How well do first-principles methods describe C11H8N2S (P21)?

Volume: lab: 10.68 Å³/atom (150 K, diffraction) | calculated: r²SCAN+rVV10 10.14 Å³/atom